Simulation summary

With LAK, we obtain for cubic antiperovskite Ca3GeO (pressurized to 3 GPa) a threshold energy for strong absorption (10 per micrometer) of 1.157 eV, a reflectance (589 nm) of 32.97 %, a 589 nm refractive index of 3.209, an extinction coefficient at 589 nm of 1.197, a 193 nm refractive index of 1.138 and an extinction coefficient at 193 nm of 1.535.

With HSE06, we obtain for BaCaAl4Se4Te4 (space group C222) (+1.5% uniaxial strain along [010]) a computed lowest direct band-gap energy E_dir of 3.307 eV.

With CHGNet 0.3.0 (machine-learned potential), we obtain for W2MoCo2Ni7 (space group C2/m) ((010) in-plane biaxial strain of -4.5%) a mean atomic volume of 11 Å^3/atom.

With r²SCAN, we obtain for HfPdCuIn (space group F-43m) a compression modulus of 152 GPa.

Calculations on MnZrO3 (space group R3c) with LDA+U yield a computed bandgap of 3.0 eV.

Calculations on TaW4Cr4 (space group I4/mmm) (at 3 GPa) with r2SCAN+rVV10 yield a mean atomic volume of 14 Å^3/atom.

Calculations on Ba2LaRuO6 (space group R-3) (+1.6% uniaxial deformation along [1-100], cell otherwise fixed) with HSE06 yield a computed bandgap of 2.2 eV.

With r²SCAN, we obtain for HfGeN2O (space group Cc) a mean atomic volume of 17 Å^3/atom.

With PET-OMat-S (machine-learned potential), we obtain for YCoGeSi (space group Cmcm) a compression modulus of 109 GPa.

Calculations on LiNbO2 (space group P63/mmc) (-2.4% [11-20] uniaxial strain) with r²SCAN yield an orientationally averaged effective hole mass (harmonic average) of 0.693 m_e, a strain energy of 7.720 meV atom⁻¹ and a longitudinal stress in uniaxial tension (+) or compression (−) of -10.68 GPa.

With HSE06, we obtain for Cu2AgInTiSe4 (space group P-42m) a mean atomic volume of 26 Å^3/atom.

With PBEsol, we obtain for TaWNiAl (space group F-43m) a density of states N(E) averaged over approximately EF ± 0.2 eV of 0.714 states/eV per atom, an average vF of 2.044 10⁵ m/s, a VRH shear modulus G of 60.00 GPa, a polycrystalline Young's modulus (Hill) of 163.9 GPa, an elastic modulus C11 of 268.2 GPa and an elastic modulus C12 of 171.1 GPa.

Calculations on ZrTiO4 (space group P21) with rigid-ion Morse (force field) (remark: doubtful) yield a mean atomic volume of 11 Å^3/atom.

With r2SCAN+SOC, we obtain for Co3Si (space group Pm-3m) a density of states N(E) averaged over approximately EF ± 0.2 eV of 0.805 states/eV per atom, a largest local magnetic moment (spin contribution) of 1.558 μB and a highest atom-resolved orbital moment mL in absolute value of 0.055 μB.

Calculations on Co4MnVS8 (space group R3m) with PET-OMat-S (machine-learned potential) (remark: without LO-TO splitting) yield a highest optical phonon frequency at Γ of 476 cm^-1.

With PET-OMat-S (machine-learned potential), we obtain for Ti2SbBi (space group R-3m) a VRH shear modulus G of 24.27 GPa, a polycrystalline Young's modulus (Hill) of 65.73 GPa, an elastic modulus C11 of 116.3 GPa, an elastic modulus C12 of 45.15 GPa, an elastic modulus C13 of 69.26 GPa and an elastic modulus C33 of 80.23 GPa.

With r²SCAN, we obtain for La2AgAuIn4 (space group Amm2) a density of 8.681 g/cm3, an average nearest-neighbor distance ⟨dNN⟩ of 2.999 Å, a lattice parameter a of 7.365 Å, a unit cell dimension b of 4.835 Å, a lattice parameter c of 11.19 Å and an average distance from the In site to its 5 nearest neighbors of 2.945 Å.

Calculations on Pb2Cd4Se3Te3 (space group Cm) (pressurized to 3 GPa) with HSE06 yield a computed bandgap of 1.4 eV.

With PBEsol, we obtain for Mg4ZnSe5 (space group R-3m) a mean atomic volume of 20 Å^3/atom.

Calculations on CrMn3Ni2 (space group Amm2) with rMS-RPBEl yield a density of states N(E) averaged over approximately EF ± 0.2 eV of 1.258 states/eV per atom.

With WC, we obtain for FeAlSn (space group I4mm) (constrained to the FeAlGe lattice) a density of states N(E) averaged over approximately EF ± 0.2 eV of 0.464 states/eV per atom, an average vF of 2.783 10⁵ m/s, a spin polarisation in the vicinity of the Fermi level of -25.24 % and a largest local magnetic moment (spin contribution) of 0.857 μB.

Calculations on RhIn2 (space group Fddd) with PET-MAD-S 1.6 (machine-learned potential) (remark: without LO-TO splitting) yield a highest optical phonon frequency at Γ of 235 cm^-1.

With r²SCAN, we obtain for PtPdSi (space group Pnma) a lattice parameter a of 6.432 Å, a unit cell dimension b of 3.759 Å, a lattice parameter c of 7.220 Å, a density of 12.54 g/cm3, an average nearest-neighbor distance ⟨dNN⟩ of 2.381 Å and a shortest distance between platinum and a neighbouring atom of 2.340 Å.

With PET-OMAD-S (machine-learned potential), we obtain for WRu3 (space group Imm2) a mean atomic volume of 14 Å^3/atom.

Calculations on LuPt2Ge2 (space group I4/mmm) with PBEsol+SOC yield a density of states N(E) averaged over approximately EF ± 0.4 eV of 0.520 states/eV per atom.

With MACE-MPA-0 (machine-learned potential), we obtain for Ta3Ni4 (space group I4/mmm) an enthalpy of formation of -0.3 eV atom⁻¹.

With PBEsol, we obtain for Gd3RuO7 (space group Cmcm) ((010) in-plane biaxial strain of -1.5%) a mean atomic volume of 13 Å^3/atom. In experiments on unstrained Gd3RuO7 (Cmcm), the volume is 13.11 Å³/atom (diffraction).

With vdW-DF3-opt2, we obtain for BaLaTi2S5 (space group P4/mmm) a computed bandgap of 0.0 eV.

With HSE06, we obtain for Ag3BiO4 (space group Aem2) (remark: doubtful) a computed bandgap of 0.3 eV.

With HSE06, we obtain for Nb2Sn3S6Se4 (space group P3m1) a density of states N(E) averaged over approximately EF ± 0.4 eV of 0.220 states/eV per atom.

With r2SCAN+rVV10, we obtain for TiGeSe (space group P4/nmm) (+0.5% [100] uniaxial strain) a computed bandgap of 0.0 eV.

With HSE06, we obtain for Na8AgAuBr6 (space group Immm) an enthalpy of formation of -1.3 eV atom⁻¹.